Computed values

According to DFT (PBEsol), GaAlSb2 [Cm, #8] has a cell parameter a of 14.40 Å, a unit-cell parameter b of 4.345 Å, a c of 15.04 Å, a crystallographic density D_x of 4.878 g/cc, an avg. NN distance r_NN of 2.653 Å and an angle β between the conventional lattice vectors a and c of 100.1 °. At the DFT (PBE) level, Pb3C2Ge [P3m1, #156] shows an atomic volume of 23.6 Å³/atom. At the PET-OMat-S (machine-learned potential) level, NiPt [P3m1, #156] (+0.8% biaxial strain parallel to (11-20)) shows an energy relative to the unstrained structure of 1.935 meV atom⁻¹ and a mean in-plane stress (negative in compression) of 2.850 GPa. According to PBEsol+D3(BJ), Rb2PbCl6 [Fm-3m, #225] has an atomic volume of 27.2 Å³/atom. When it is measured, the volume is 29.63 Å³/atom (diffraction). According to r2SCAN meta-GGA, Ti3V3C4Si2 [P3m1, #156] (remark: doubtful: it includes the strain energy of another functional's geometry) has a ΔH_f of -0.77 eV/atom. At the PET-OMAD-S+D3(BJ) (machine-learned potential) level, trigonal Se [P3221] (-3% uniaxial strain along [1-100]) (remark: without LO-TO splitting) shows a maximum zone-center phonon frequency (no LO-TO splitting) of 251 1/cm. In the lab, unstrained Se (P3221) shows a highest zone-centre phonon of 237 cm⁻¹ (Raman-active A1 mode). At the DFT (PBEsol) level, Zn4Se3Te [Cm, #8] shows a cell parameter a of 15.08 Å, a unit-cell parameter b of 4.063 Å, a c of 7.023 Å, a crystallographic density D_x of 5.460 g/cc, an avg. NN distance r_NN of 2.467 Å and an angle β between the conventional lattice vectors a and c of 117.8 °. At the MACE-MPA-0 (machine-learned potential) level, TiMoN2 [P-3m1] (at 15 GPa) (remark: without LO-TO splitting) shows a maximum zone-center phonon frequency (no LO-TO splitting) of 595 1/cm. At the DFT (PBE) level, ZrMoCS [P-6m2, #187] (P-6m2 ordering, 0% unlike pairs) shows a calculated VBM–CBM gap of 0.00 eV. According to PBE+D3(BJ), AuSe [P63mc, #186] has an average DOS within approximately ±0.2 eV of the Fermi level of 0.716 states/eV per atom and an energy relative to the C2/m (form 1) phase of 234.4 meV atom⁻¹. According to rev-vdW-DF2, a freestanding sheet of WMoS4 (ε_biax = +1% in plane) (remark: without LO-TO splitting) has a maximum zone-center phonon frequency (no LO-TO splitting) of 449 1/cm. At the rSCAN level, Ga3Al2P5 [Imm2, #44] shows a hole conductivity effective mass (directional harmonic mean) of 0.282 m_e. At the DFT (PBE) level, SrBaZr2O6 [P4/mmm, #123] shows a calculated VBM–CBM gap of 3.20 eV. According to DFT (PBE), ZrTi4V2N7 [R3m] (+1% biaxial strain in the (0001) plane) has an atomic volume of 9.8 Å³/atom. According to PBE+D3(BJ), CdI2-type HfS2 ([1-100] axis strained uniaxially by +2%) has an effective mass of electrons of 0.55 m_e. According to r2SCAN meta-GGA, Zn2SiO4-II (+0.75% biaxial strain parallel to (001)) has an energy relative to the unstrained structure of 0.501 meV atom⁻¹ and a mean in-plane stress (negative in compression) of 1.065 GPa.